DFT results

HSE06 predicts that ZrAlGa2 (space group P4/mmm) has a density of states within about 0.2 eV of the Fermi level of 0.416 states/eV per atom and a mean Fermi velocity of 7.786 10⁵ m/s.

r2SCAN predicts that silver difluoride (space group P21/c, #14) (biaxially strained by +0.5% in the (001) plane) has a volume of 14.7 Å³ per atom. In the lab, unstrained AgF2 (Pbca) shows a volume of 13.59 Å³/atom (diffraction).

r2SCAN+rVV10 predicts that TiMoC2 (space group R3m) has a volume of 10.2 Å³ per atom.

rev-vdW-DF2 predicts that AlSbSiS (space group P3m1, #156) has a bulk modulus of 29 GPa.

HSE06 gives FePtO3 (space group R-3) (remark: not the ground state) a calculated band gap of 0.00 eV.

LDA predicts that In2SnPd (space group Cmmm, #65) (remark: doubtful: it relaxed to a cell whose proportions differ from the given one's by over 8%) has a density of states within about 0.2 eV of the Fermi level of 0.514 states/eV per atom and a mean Fermi velocity of 8.042 10⁵ m/s.

optPBE-vdW gives InCa2SbO6 (space group C2/m, #12) (biaxially strained by +1.6% in the (100) plane) a volume of 13.4 Å³ per atom.

PBEsol gives barium zirconium trisulfide (space group Cmmm, #65) an energy of formation of -1.86 eV per atom.

PBEsol predicts that AlAuSr2 (space group R3m, #160) has an elastic constant C13 of 13.74 GPa, an elastic constant C33 of 21.00 GPa, an elastic constant C44 of 5.83 GPa, a Drude plasma energy (mean over directions) of 3.511 eV, a Drude plasma energy (in the basal plane) of 3.651 eV and a resistivity times mean free path, ρλ (mean over directions) of 19.31 10⁻¹⁶ Ω m².

OFR2 predicts that iron diboride (space group P6/mmm, #191) has a density of states within about 0.2 eV of the Fermi level of 0.767 states/eV per atom, a mean Fermi velocity of 2.822 10⁵ m/s, a spin polarisation near the Fermi level of -58.89 % and a largest spin moment on one atom of 0.656 μB.

PBEsol predicts that Be4KAs3 (space group P4/mmm, #123) has an energy of formation of -0.25 eV per atom.

HSE06 gives In5Ga2P7 (space group Imm2, #44) a volume of 24.1 Å³ per atom.

LDA gives Bi2PbCd (space group I-42d, #122) an elastic constant C33 of 49.30 GPa, an elastic constant C44 of 15.41 GPa, a highest zone-centre vibration of the computed cell of 140.0 cm⁻¹, a Poisson's ratio (Hill average) of 0.364, a longitudinal speed of sound in a polycrystal of 2.555 km/s and a transverse speed of sound in a polycrystal of 1.182 km/s.

GAM gives InMgBr2Cl (space group P4/mmm, #123) a highest zone-centre vibration of the computed cell of 274.5 cm⁻¹.

GW (G0W0@r2SCAN) predicts that tellurium (space group P3121, #152) (uniaxial [0001] strain of -1%) has a calculated band gap of 1.14 eV. As measured, unstrained Te (P3221) has a band gap of 0.33 eV.

LDA predicts that Al3CuNiRu (space group P4mm, #99) has a density of states within about 0.2 eV of the Fermi level of 0.374 states/eV per atom.

r2SCAN+rVV10 gives TiPt5P (space group P4/mmm) a volume of 15.0 Å³ per atom.

SCAN gives Ir2NbTaLa (space group I-4m2, #119) (remark: doubtful: it includes the strain energy of another functional's geometry) an energy of formation of -0.76 eV per atom.

PBEsol predicts that Ga2S3 (space group Imm2) (-0.5% biaxial strain in the (001) plane) (remark: without LO-TO splitting) has a top optical phonon of 393 cm⁻¹. Experiment gives unstrained Ga2S3 (Cc) a highest zone-centre phonon of 407 cm⁻¹ (powder, Raman scattering).

LDA gives HgZn2SeTe2 (space group Imm2) (remark: doubtful: the gap is so narrow that the bands may be crossed or inverted) a calculated smallest direct gap of 0.032 eV.

PBEsol predicts that Zn3Pd3Mg5Y (space group Imm2, #44) has a density of 5.832 g/cm³, a mean distance to the nearest neighbour of 2.749 Å, a lattice constant a of 4.630 Å, a lattice constant b of 13.78 Å, a lattice constant c of 6.479 Å and a mean distance from the Y site to its 8 nearest neighbours of 2.912 Å.

PBEsol gives Pd4Ca2SiGeAs2 (space group Amm2, #38) a lowest optical phonon at the zone centre (negative if imaginary) of 73.50 cm⁻¹.

PBEsol gives GaInAsP (space group R3m, #160) a calculated band gap of 0.00 eV.

HSE06 gives CuLaO2 (space group P63/mmc, #194) a mean electron mass of 0.77 electron masses.